Computed values

With PBE, we obtain for Co2CuAl2 in R-3m (biaxial ε∥ = -1.2%, (0001) plane) a lattice constant a of 2.652 Å, a density of 6.233 g/cm³, a mean distance to the nearest neighbour of 2.476 Å and a longest distance from Co to its first shell of neighbours of 2.652 Å.
With PBE, we obtain for ZnSiO3 in Ibam (biaxial ε∥ = -2.25%, (001) plane) an energy relative to the unstrained cell of 6.609 meV/atom and a mean in-plane stress, positive in tension of -3.033 GPa.
Calculations on GaInAsN in Pmm2 with PBEsol yield a lowest optical phonon at the zone centre (negative if imaginary) of 77.62 cm⁻¹.
Calculations on SiGe9 in Imm2 with PET-OMat-S (machine-learned potential) yield a formation energy of 0.01 eV/atom.
With PW91, we obtain for tetragonal HfO2 (remark: doubtful: it includes the strain energy of another functional's geometry) an energy relative to the fluorite structure of -26.41 meV/atom.
Calculations on ReMoO6 in P4/mnc with LDA yield a formation energy of -2.11 eV/atom.
Calculations on AgCuO in Cmme (at p = 2.5 GPa) with PBEsol yield a lattice constant a of 5.973 Å, a density of 7.596 g/cm³, a mean distance to the nearest neighbour of 1.913 Å, a shortest distance from O to its first shell of neighbours of 1.811 Å, a longest distance from O to its first shell of neighbours of 1.811 Å and a change in volume of -6.714 %.
With MACE-MPA-0+D3(BJ) (machine-learned potential), we obtain for YInN2 in I4_1/amd a volume of 13.6 Å³/atom.
With MACE-MPA-0 (machine-learned potential), we obtain for ScMn5Sn2C2 in I4/mmm (biaxial ε∥ = -0.75%, (110) plane) an energy relative to the unstrained cell of 0.983 meV/atom and a mean in-plane stress, positive in tension of -1.606 GPa.
With PBEsol, we obtain for bcc Fe in Im-3m a volume of 11.0 Å³/atom. Measurements on it find a volume of 11.78 Å³/atom (diffraction).
With PBEsol, we obtain for CrTiNbN3 in P3m1 (-2% biaxial strain in the (0001) plane) a lattice constant a of 2.944 Å, a lattice constant c of 7.375 Å, a density of 7.042 g/cm³, a mean distance to the nearest neighbour of 2.071 Å, a shortest distance from N to its first shell of neighbours of 2.030 Å and a longest distance from N to its first shell of neighbours of 2.184 Å.
Calculations on a sheet of CuSnO2 (+0.8% biaxial strain in its plane) with PBEsol yield a density of states within about 0.2 eV of the Fermi level of 0.273 states/eV per atom, an energy relative to the unstrained cell of 1.361 meV/atom and a mean in-plane stress, positive in tension of 0.909 N/m.
Calculations on Hf2N in P4_2/mnm with PBEsol yield a volume of 15.0 Å³/atom.
Calculations on NiAs-type MoN in P6_3/mmc ([0001] axis strained uniaxially by +1.5%) with PBE yield a density of states within about 0.2 eV of the Fermi level of 0.506 states/eV per atom, a mean Fermi velocity of 6.717 10⁵ m/s and a uniaxial stress, positive in tension of 9.700 GPa.
Calculations on HfTaCSi in R3m with LAK yield a density of states within about 0.2 eV of the Fermi level of 0.587 states/eV per atom and a mean Fermi velocity of 4.453 10⁵ m/s.
With HSE06@PBE, we obtain for CaPbZrHfO6 in I-4 (in the unit cell of SrPbZrHfO6) a calculated smallest direct gap of 4.771 eV.
With PBE, we obtain for Cu2MgHfSe4 in P-3m1 a formation energy of -0.58 eV/atom.
Calculations on Al2CoCu in P4/mmm ([110] axis strained uniaxially by +0.8%) with PBEsol yield a volume of 12.1 Å³/atom.
Calculations on an ultrathin sheet of MoSeTe with PBE yield a calculated smallest direct gap of 1.231 eV.
Calculations on PdFePt2Ni4 in Pmmm with PBEsol yield a density of states within about 0.2 eV of the Fermi level of 1.096 states/eV per atom, a spin polarisation near the Fermi level of -44.88 % and a largest spin moment on one atom of 2.886 μB.
With SevenNet-l3i5 (machine-learned potential), we obtain for an ultrathin sheet of TiCl3 a formation energy of -1.64 eV/atom.
With PBE+U, we obtain for Ca3NiTiO6 in R-3c a formation energy of -3.00 eV/atom.
Calculations on CeBrCl2 in Pm with PET-OMat-S (machine-learned potential) yield a bulk modulus of 28 GPa.
Calculations on NaScTe2 in I4/mcm with PET-OMat-S+D3(BJ) (machine-learned potential) yield a lowest optical phonon at the zone centre (negative if imaginary) of 33.03 cm⁻¹.
With PET-OMAD-S (machine-learned potential), we obtain for TaZrN in P4/nmm a volume of 14.5 Å³/atom.
Calculations on TaNb2CN2 in Immm (biaxial ε∥ = -1.5%, (001) plane) with PBEsol yield a calculated band gap of 0.00 eV.
With PBE+D3(BJ), we obtain for ZrSiTe in P4/nmm (+1% biaxial strain in the (100) plane) a volume of 20.8 Å³/atom. In the lab, unstrained ZrSiTe (P4/nmm) shows a volume of 21.66 Å³/atom (295 K, diffraction).
Calculations on huntite-type LaFe3B4O12 (biaxial ε∥ = +0.75%, (0001) plane) with r2SCAN (remark: not the ground state) yield a net magnetic moment of 0.75 μB/atom.
With r2SCAN+rVV10, we obtain for Ge4S2SeTe in Pm a volume of 23.8 Å³/atom.
Calculations on LaRh2InSb in I4mm with PBEsol yield a density of states within about 0.2 eV of the Fermi level of 0.699 states/eV per atom.
With MACE-MPA-0 (machine-learned potential), we obtain for Li4BaSe2I2 in P4/mmm a formation energy of -1.37 eV/atom.
With PBE, we obtain for TaNbO5 in P2_1/m a volume of 14.0 Å³/atom.